DFT results

crystal  symmetry  system  experimental value  method  volume [Å³ per atom]
MoB-type WB  -  -  volume = 10.27 Å³/atom (diffraction)  PBEsol  10.3
tetragonal Zn3SeTe2  I-4m2  -  -  PBEsol  26.1
monoclinic NbMo2Si6  C2/m  -  -  PBE  14.0
Hf3ZrO8  P-42m  -  -  PET-MAD-S 1.6+D3(BJ) (machine-learned potential)  11.1
FeCr2O4  Fd-3m  +1% biaxial strain in the (001) plane  unstrained FeCr2O4 (Fd-3m): volume = 10.50 Å³/atom (diffraction)  MACE-MPA-0 (machine-learned potential)  11.2
monoclinic SnPtS4  C2/m  -1.5% uniaxial deformation along [001]  -  PET-OMat-S+D3(BJ) (machine-learned potential)  20.7
chalcopyrite ZnGeAs2  -  -3% uniaxial deformation along [001]  unstrained ZnGeAs2 (I-42d): volume = 22.40 Å³/atom (diffraction)  r2SCAN  22.2
K4CuCrS4  I222  -1% biaxial strain in the (001) plane  -  LDA  23.5
trigonal TaHfN  P31m  -  -  PET-OMAD-S (machine-learned potential)  14.0
SiO2  Cc  +1% uniaxial strain along [010]  unstrained SiO2 (Cc): volume = 14.74 Å³/atom (diffraction)  non-SCC DFTB (tight binding)  14.4
orthorhombic Pd3Au3Sn2  Pmm2  at p = 4 GPa  -  PBEsol  16.5
hexagonal ordered W0.5Mo0.5Sb  P-6m2  (10-10) in-plane biaxial strain of +0.8%  -  PBE  20.2